First-principles data

Q: What does RPBE give for the tin silicide SnSi2 (I-4m2)?
A: The calculated widest gap in the density of states around E_F is 0.351 eV and the calculated energy of the lowest unoccupied state relative to the highest occupied state is 0.351 eV.

Task: estimate the GGA-PBEsol result for O_N (next to 2 In and 4 Sc) in scandium indium nitride ScInN2 (P4/mmm) (1 in 16).
Answer: calculated widest gap in the density of states around E_F 0.430 eV and calculated energy of the lowest unoccupied state relative to the highest occupied state 0.000 eV

Q: What does HSEsol give for chalcopyrite-type LiPN2?
A: The calculated widest gap in the density of states around E_F is 5.016 eV and the calculated energy of the lowest unoccupied state relative to the highest occupied state is 5.016 eV.

Q: What does PBE+D3 give for NaMgBO3 (C2/c)?
A: The calculated widest gap in the density of states around E_F is 3.603 eV and the calculated energy of the lowest unoccupied state relative to the highest occupied state is 3.603 eV.

Q: What does r²SCAN give for Sn_Ga (site 2 of 2) in indium gallium aluminum phosphide InGa2Al3P6 (Cm) (1 in 6)?
A: The calculated widest gap in the density of states around E_F is 1.556 eV and the calculated energy of the lowest unoccupied state relative to the highest occupied state is 0.000 eV.

Q: What does GGA-PBE give for Mg_Hg (site 2 of 2) in zinc mercury sulfide ZnHgS2 (Cm) (1 in 9)?
A: The calculated widest gap in the density of states around E_F is 0.716 eV and the calculated energy of the lowest unoccupied state relative to the highest occupied state is 0.716 eV.

Task: estimate the r²SCAN result for LiLa2FeO6 (R-3) (remark: doubtful: two programs disagree under PBEsol).
Answer: calculated widest gap in the density of states around E_F 1.117 eV and calculated energy of the lowest unoccupied state relative to the highest occupied state 1.117 eV

Measurements on undoped LiZnN (F-43m) find a band gap of 1.91 eV (at an unstated temperature).
Task: estimate the GGA-PBE result for Mg_Li in Nowotny–Juza lithium zinc nitride (1 in 16).
Answer: calculated widest gap in the density of states around E_F 0.366 eV and calculated energy of the lowest unoccupied state relative to the highest occupied state 0.000 eV

Task: estimate the GGA-PBEsol result for the lanthanum silver hafnium oxide LaAgHf2O6 (Pmn2_1).
Answer: calculated widest gap in the density of states around E_F 2.538 eV and calculated energy of the lowest unoccupied state relative to the highest occupied state 2.538 eV

Task: estimate the HSE06@PBE result for a neutral P-on-As antisite (next to 2 Al and 2 In) in InAl6P5As2 (Imm2) (28-atom cell).
Answer: calculated widest gap in the density of states around E_F 2.019 eV and calculated energy of the lowest unoccupied state relative to the highest occupied state 2.019 eV

Q: What does GGA-PBE give for neutral V_Si in tetragonal silicon disulfide (30-atom cell)?
A: The calculated widest gap in the density of states around E_F is 2.221 eV and the calculated energy of the lowest unoccupied state relative to the highest occupied state is 2.221 eV.

Experimentally, undoped ZrSiO4 (phase not stated) has a band gap of 6.5 eV (approximate).
Task: estimate the GGA-PBEsol result for Ga substituting for Si in ZrSiO4 (F-43m) (1 in 4).
Answer: calculated widest gap in the density of states around E_F 4.873 eV and calculated energy of the lowest unoccupied state relative to the highest occupied state 0.000 eV

As measured, ZnO (P63mc) has a band gap of 3.2 eV (300 K).
Q: What does PBE0@PBE give for BCT-zinc(II) oxide?
A: The calculated widest gap in the density of states around E_F is 3.409 eV and the calculated energy of the lowest unoccupied state relative to the highest occupied state is 3.409 eV.

Task: estimate the HSE06@PBE result for neutral V_Si in GeSiO4 (Pc) (24-atom cell) (remark: doubtful).
Answer: calculated widest gap in the density of states around E_F 2.606 eV

Task: estimate the PBEsol+D3 result for the magnesium cadmium zinc oxide MgCd2ZnO4 (P3m1).
Answer: calculated widest gap in the density of states around E_F 0.338 eV and calculated energy of the lowest unoccupied state relative to the highest occupied state 0.338 eV

Task: estimate the HSE06@PBE result for S_Br in Li4Br3Cl (Pm-3m) (1 in 12).
Answer: calculated widest gap in the density of states around E_F 4.098 eV, calculated energy of the lowest unoccupied state relative to the highest occupied state 1.737 eV, cell spin magnetic moment 1 μ_B and highest spin moment of any atom 0.396 μ_B

Q: What does PBEsol+D3 give for a neutral Zn-on-Si antisite in ZnSiO3 (R32) (40-atom cell) (remark: doubtful: the moment doesn't fit the electron count, so bands are partly filled on this k-mesh)?
A: The calculated widest gap in the density of states around E_F is 3.400 eV and the calculated energy of the lowest unoccupied state relative to the highest occupied state is 0.000 eV.

Q: What does GGA-PBEsol give for neutral V_Na (next to 6 Li, 3 Se and 1 Te) in Na2Li2TeSe (R3m) (24-atom cell) (remark: doubtful: the moment doesn't fit the electron count, so bands are partly filled on this k-mesh)?
A: The calculated widest gap in the density of states around E_F is 2.251 eV and the calculated energy of the lowest unoccupied state relative to the highest occupied state is 0.000 eV.

Task: estimate the HSE06@PBE result for a neutral Se-on-S antisite (site 3 of 4) in HfSSe (Pm) (24-atom cell).
Answer: calculated widest gap in the density of states around E_F 0.998 eV and calculated energy of the lowest unoccupied state relative to the highest occupied state 0.998 eV

Q: What does HSE give for Br_Cl (next to 2 Li and 4 Na) in sodium lithium manganese chloride Na4Li2MnCl8 (I4/mmm) (1 in 16)?
A: The calculated widest gap in the density of states around E_F is 5.287 eV, the calculated energy of the lowest unoccupied state relative to the highest occupied state is 5.287 eV, the cell spin magnetic moment is 10 μ_B and the highest spin moment of any atom is 4.506 μ_B.

As measured, undoped WO3 (phase not stated) has a band gap of 2.7 eV (indirect, approximate).
Task: estimate the RPBE result for F_O in ReO3-type tungsten(VI) oxide (1 in 24).
Answer: calculated widest gap in the density of states around E_F 0.481 eV and calculated energy of the lowest unoccupied state relative to the highest occupied state 0.000 eV

Task: estimate the GGA-PBEsol result for Bi substituting for Sn (site 2 of 2) in Sn3GeO8 (P2/m) (1 in 6).
Answer: calculated widest gap in the density of states around E_F 0.403 eV and calculated energy of the lowest unoccupied state relative to the highest occupied state 0.000 eV

Experiment gives SnSSe (alloy, P-3m1) a band gap of 1.59 eV (nanostructure, diffuse reflectance).
Q: What does PBE+D3 give for neutral V_S (site 4 of 4) in SnSSe (P3m1) (36-atom cell)?
A: The calculated widest gap in the density of states around E_F is 0.421 eV and the calculated energy of the lowest unoccupied state relative to the highest occupied state is 0.421 eV.

Experiment gives K2PdCl4 (P4/mmm) an optical gap of 1.83 eV (single crystal, 8 K, optical absorption).
Q: What does PBE0@PBE give for potassium tetrachloropalladate (P4/mmm) (remark: doubtful)?
A: The calculated widest gap in the density of states around E_F is 3.754 eV.

Q: What does vdW-DF-cx give for SnPtS2Se2 (Pm)?
A: The calculated widest gap in the density of states around E_F is 0.284 eV and the calculated energy of the lowest unoccupied state relative to the highest occupied state is 0.284 eV.

Q: What does B3LYP give for MgPbSSe (R3m)?
A: The calculated widest gap in the density of states around E_F is 1.835 eV and the calculated energy of the lowest unoccupied state relative to the highest occupied state is 1.835 eV.

Task: estimate the PBEsol+U result for lithium hexafluoromanganate(IV) (P4_2/mnm).
Answer: calculated widest gap in the density of states around E_F 2.980 eV and calculated energy of the lowest unoccupied state relative to the highest occupied state 2.980 eV

Q: What does HSE06@PBE give for C substituting for N (4-fold site) in AlBN2 (Cm) (1 in 16) (remark: doubtful)?
A: The calculated widest gap in the density of states around E_F is 1.931 eV.

Experimentally, P3N5 (amorphous) has an optical gap of 5.1 eV (film, approximate value).
Task: estimate the mBJ result for gamma-P3N5 (Imm2).
Answer: calculated widest gap in the density of states around E_F 4.100 eV and calculated energy of the lowest unoccupied state relative to the highest occupied state 4.100 eV

Task: estimate the GGA-PBEsol result for lithium sulphide (Immm) (under +3.6% of biaxial strain in the (110) plane).
Answer: calculated widest gap in the density of states around E_F 3.123 eV and calculated energy of the lowest unoccupied state relative to the highest occupied state 3.123 eV

In the lab, unstrained NaCrS2 (O3-type layered, rhombohedral, R-3m) shows an ordered moment of 3 μB (for Cr, quoted experimental value).
Task: estimate the HSEsol result for NaCrS2 (R-3m) (under -3% of biaxial strain in the (0001) plane).
Answer: calculated widest gap in the density of states around E_F 2.245 eV, calculated energy of the lowest unoccupied state relative to the highest occupied state 2.245 eV and highest spin moment of any atom 3.057 μ_B

Q: What does PBE+D3 give for Al4Se3S (P3m1)?
A: The calculated widest gap in the density of states around E_F is 1.199 eV and the calculated energy of the lowest unoccupied state relative to the highest occupied state is 1.199 eV.